Task: estimate the GFN1-xTB (tight binding) result for NbWSe2S2 in P-6m2 (4:4 superlattice).
Answer: DOS within ~0.4 eV of EF 0.530 states/eV per atom

Task: estimate the PET-OMAD-S (machine-learned potential) result for LiMg in P-6m2 (3 + 3 superlattice).
Answer: atomic volume 21.4 Å³ per atom

Task: estimate the MACE-MPA-0 (machine-learned potential) result for FeCoB2 in Pmn21.
Answer: K0 261 GPa

Task: estimate the rev-vdW-DF2 result for a two-dimensional crystal of SnBiSbTe4 (two stacked monolayers, same orientation, tellurium above deeper-lying tellurium) (remark: doubtful).
Answer: VBM depth below vacuum 5.04 eV

Q: What does HSE06+D3(BJ) give for a sheet of InGaS2 (two layers, parallel, S over a deeper S)?
A: The calculated band gap is 2.23 eV.

Q: What does PBE+D3(BJ) give for a two-dimensional crystal of BiSbSe2Te (double layer, interlayer rotation 180°, Se–Se eclipsed across the interface)?
A: The conduction band minimum below the vacuum level is 4.68 eV.

Q: What does DFT (r2SCAN) give for a sheet of Cd2AsBr (two layers, parallel, Cd over Br) (remark: doubtful)?
A: The electron work function is 4.58 eV.

Q: What does DFT (LDA) give for delta-hafnium mononitride?
A: The atomic volume is 11.1 Å³ per atom.
In experiments on it, the volume is 11.53 Å³/atom (diffraction).